Calculated properties

Hf5Te4 (I4/m), -0.5% biaxial strain in the (001) plane
functional: DFT-r2SCAN
density of states within about 0.2 eV of the Fermi level: 0.526 states/eV per atom
energy relative to the unstrained cell: 0.408 meV/atom
mean in-plane stress, positive in tension: -0.608 GPa

trigonal Cr3 N6 Nb1 V2 (P3m1)
functional: PET-OMat-S (machine-learned potential)
elastic constant C44: 139.0 GPa
Poisson's ratio (Hill average): 0.319
longitudinal speed of sound in a polycrystal: 7.936 km/s
transverse speed of sound in a polycrystal: 4.095 km/s
elastic Debye temperature: 653.2 K

monoclinic P1 Pd3 Pt1 (C2/m), (001) biaxial strain, ε = +1%
functional: DFT-r2SCAN
longest distance from Pt to its first shell of neighbours: 2.400 Å
strain normal to the (001) plane: -0.824 %

tetragonal ordered InAs0.5P0.5 (P4/mmm), shear strain of +1.5% between the [001] and [110] directions
functional: DFT-r2SCAN
mean distance to the nearest neighbour: 2.792 Å
shortest distance from P to its first shell of neighbours: 2.792 Å
longest distance from P to its first shell of neighbours: 2.811 Å

orthorhombic C1 Se2 (Pbcn)
functional: HSE06+D3
remark: doubtful
mean electron effective mass: 1.25 m_e

tetragonal Ge2 Ni2 Pd1 W1 (P4mm)
functional: DFT-PBEsol
density of states within about 0.2 eV of the Fermi level: 0.770 states/eV per atom
shear modulus (Hill average): 59.62 GPa
Young's modulus (Hill average): 163.3 GPa
elastic constant C11: 250.6 GPa
elastic constant C12: 180.1 GPa
elastic constant C13: 175.4 GPa

cubic In2 O4 Pb1 (Fd-3m)
functional: DFT-PBEsol
bulk modulus: 127 GPa

rhombohedral Cu3 Mo3 Pt2 (R32)
functional: MACE-MPA-0 (machine-learned potential)
elastic constant C44: 68.26 GPa
Poisson's ratio (Hill average): 0.368
longitudinal speed of sound in a polycrystal: 5.181 km/s
transverse speed of sound in a polycrystal: 2.364 km/s
elastic Debye temperature: 324.7 K

orthorhombic Bi1 Sc4 Te3 (Pmmm)
functional: MACE-MPA-0 (machine-learned potential)
bulk modulus: 58 GPa

CuAuAl2Se4 (I-4), at 2 GPa
functional: PBE0
calculated band gap: 2.53 eV

trigonal Ba2 Mn1 O3 (P-3m1), external pressure of 8 GPa
functional: HSE03
net magnetic moment: 0.83 μB/atom

orthorhombic Cd1 F2 (Pnma)
functional: BLYP
mean electron effective mass: 0.34 m_e
experimental value: Cd1 F2 (Fm-3m): electron mass = 0.4 m_e

Sr6Al2O (Fm-3m), on the lattice of Sr6In2O
functional: DFT-HSE06
calculated band gap: 0.00 eV

monoclinic O5 Pd1 S2 (C2/c), (010) biaxial strain, ε = -1.2%
functional: DFT-HSE06
calculated smallest direct gap: 2.312 eV

orthorhombic Ag2 Cs2 Hf1 S4 (C222)
functional: DFT-PBEsol
calculated smallest direct gap: 2.452 eV

rhombohedral Ba1 Cd2 Ge2 Li2 (R-3m), -1% strain applied along the [1-100] axis
functional: DFT-PBEsol
lattice constant a: 4.521 Å
lattice constant c: 25.86 Å
density: 5.636 g/cm³
mean distance to the nearest neighbour: 2.793 Å
shortest distance from Cd to its first shell of neighbours: 2.673 Å
longest distance from Cd to its first shell of neighbours: 2.794 Å
experimental value: unstrained Ba1 Cd2 Ge2 Li2 (R-3m): a = 4.593, c = 26.119 Å (single crystal, 200 K, single-crystal X-ray diffraction)